crystal; symmetry; case; functional; atomic volume [A^3/atom]; lab value
Na₂PtSe₂; #36; -; LDA; 21.1; -
FeCo₄Ga₃; #123; -; PBEsol; 11.4; -
AlBN₂; #160; at 1.5 GPa; LAK; 8.2; -
V₉Ti₂Re; #65; -; PET-OMat-S (machine-learned potential); 14.1; -
Ga₃BP₄; #160; -2% uniaxial strain along [0001]; GFN1-xTB (tight binding); 19.8; -
LiScSn₂O₆; #146; -1.2% uniaxial strain along [0001]; rigid-ion Morse (force field); 11.5; -
In₃P₂Sb; #119; -; r2SCAN+rVV10; 28.3; -
Sn₂ZnSSe₂; #156; -; r2SCAN; 31.7; -
YAlC; Cmcm; -; AM05; 15.9; -
InGa₂Al₃P₆; #115; at 1.5 GPa; PBEsol+D3; 20.6; -
zinc-blende gallium mononitride; #216; at 4 GPa; HSE06; 11.1; GaN (P63mc) at ambient pressure: volume = 11.52 Å³/atom (diffraction)
zinc-blende magnesium selenide; -; -1.2% biaxial strain in the (001) plane; PBEsol; 26.0; -